DFT results

YPtGeSi (Cmcm)
functional: r²SCAN
E_form: -1.01 eV/atom

Sr2AgSb2 (C2/m)
functional: r2SCAN+rVV10
E_form: -0.90 eV/atom

Rb3Hg2Cl2F5 (I4/mmm)
functional: r²SCAN
E_form: -2.10 eV/atom

Ce4AmO9 (Imm2)
functional: r2SCAN+U
E_form: -3.68 eV/atom

RuC4O4 (Ibam)
functional: r2SCAN+rVV10
E_form: -0.69 eV/atom
experimental value: Ru3(CO)12 (P21/c): formation enthalpy = -1920 kJ/mol (298 K, high-temperature microcalorimetry)

RbSrMgI5 (C2/c)
functional: r2SCAN+rVV10
E_form: -1.57 eV/atom

CuSc6Br10 (P-1)
functional: r2SCAN+rVV10
E_form: -1.60 eV/atom

MnFe2Cl8 (C2/m)
functional: r2SCAN+U+rVV10
E_form: -1.16 eV/atom